Calculated properties

According to PBE, orthorhombic HfWO5 (Pmn21) (P = 10 GPa) has a mean atomic volume of 13.7 Å^3/atom.
According to revPBE+D3(BJ), orthorhombic ordered Cs0.5K0.5Cl (Cmcm) (at the lattice parameters of CsAgCl2) has a directionally averaged hole effective mass (harmonic mean) of 2.314 m₀.
According to LAK, monoclinic CdSnO3 (C2/m) (remark: doubtful) has a directionally averaged hole effective mass (harmonic mean) of 2.234 m₀.
At the PBEsol level, La4Y2O9 (R3) shows a calculated electronic band gap of 3.93 eV.
At the PBE0@PBE level, a sheet of GeSb2SeTe3 (remark: doubtful: the step to a band edge, which was taken from another method's bands, may not hold here) shows a valence band maximum below the vacuum level of 6.34 eV.
At the SevenNet-0 (machine-learned potential) level, trigonal Ru3Co6Ag5 (P3m1) shows a C44 of 19.88 GPa.
According to PBE, orthorhombic TiTaSiGe (Pmm2) (under biaxial strain of +0.8% in the (010) plane) has an electronic DOS in a window of about ±0.2 eV centered on the Fermi energy of 0.492 states/eV per atom.
Experimentally, MgO (Fm-3m) has a volume of 9.35 Å³/atom (300 K, diffraction). At the SCAN level, zinc-blende MgO shows a mean atomic volume of 11.8 Å^3/atom.
Experiment gives Si0.5Ge0.5 (alloy, amorphous) an optical gap of 1.45 eV (film, hydrogenated a-Si,Ge:H, about 50 at.% Ge, glow discharge, Tauc plot). According to GW (G₀W₀@PBE), wurtzite Si0.5Ge0.5 has a calculated electronic band gap of 0.91 eV.
According to MACE-MPA-0 (machine-learned potential), Hf2TiMoSi2 (P21/m) (+1.2% biaxial strain in the (010) plane) has a strain energy of 3.910 meV atom⁻¹ and an average in-plane stress (σxx + σyy)/2 (tensile > 0) of 3.104 GPa.
In the lab, WS2 (R3m) shows an electronic permittivity of 6.8 (3R, along c, 77 K, derived from reflectance at 0.83 um, liquid-nitrogen temperature). In the lab, WS2 (layered, uniaxial, P63/mmc) shows a refractive index of 2.44 (at 1550 nm, along c, spectroscopic ellipsometry). At the PBE+D3(BJ) level, 3R-WS2 shows a lowest zone-centre optic mode frequency (negative when imaginary) of 295.9 cm^-1, an average high-frequency dielectric constant of 11.78 and a directionally averaged long-wavelength refractive index of 3.433.
According to PBE, GaIn2BN4 (Pm) has a directionally averaged hole effective mass (harmonic mean) of 0.279 m₀.
At the vdW-DF-C09 level, Ca3AsSb (Pm-3m) shows a mean atomic volume of 31.7 Å^3/atom.
At the PET-OMat-S (machine-learned potential) level, hexagonal RuBC (P63mc) shows a lowest zone-centre optic mode frequency (negative when imaginary) of -128.3 cm^-1.
At the MACE-MPA-0 (machine-learned potential) level, tetragonal Ba2IrO4 (I4/mmm) (+3% strain along [100], no Poisson relaxation) shows a strain energy of 5.862 meV atom⁻¹ and a σ_uniaxial (tensile > 0) of 3.726 GPa.
According to MACE-MPA-0 (machine-learned potential), trigonal ordered Ge0.2Si0.8C (P3m1) has a GH of 148.8 GPa, a Hill Young's modulus EH of 359.8 GPa, a C11 of 432.4 GPa, a C12 of 118.4 GPa, a C13 of 61.91 GPa and a C33 of 504.0 GPa.
Experiment gives MgGeO3 (C2/c) a volume of 10.88 Å³/atom (293 K, diffraction). At the MACE-MPA-0 (machine-learned potential) level, clinoenstatite-type MgGeO3 shows a mean atomic volume of 11.3 Å^3/atom.
At the WC level, hedenbergite (CaFeSi2O6) shows a net magnetization of 0.40 μB per atom.
At the LAK level, SnGeSi2O8 (Immm) (+2% uniaxial strain along [100]) shows an average electron effective mass of 0.32 m₀.
At the PBE level, cubic Rb2NiF6 (Fm-3m) (remark: without LO-TO splitting) shows a highest Γ-point phonon frequency of 599 cm^-1.
At the PBE+D3(BJ) level, trigonal ordered W0.5Mo0.5TaS4 (P3m1) (under biaxial strain of -0.5% in the (0001) plane) shows a strain energy of 0.918 meV atom⁻¹ and an average in-plane stress (σxx + σyy)/2 (tensile > 0) of -1.414 GPa.
At the PBE level, rhombohedral ordered ZnS0.5Se0.5 (R-3m) shows an electronic DOS in a window of about ±0.2 eV centered on the Fermi energy of 0.195 states/eV per atom.
In the lab, unstrained HfNCl (R-3m) shows a smallest direct gap of 4.0 eV (powder, optical spectroscopy). According to optB88-vdW, SmSI-type HfNCl (under biaxial strain of +1.5% in the (0001) plane) has a calculated minimum direct band gap of 2.475 eV.
At the PBEsol level, PtIrGeSi (P4mm) shows a mass density of 13.83 g/cm3, an average distance from each atom to its closest neighbor of 2.475 Å, a unit-cell edge length a of 3.402 Å, a length of lattice vector c of 5.061 Å and an average Ir-site bond length (6 nearest neighbors) of 2.525 Å.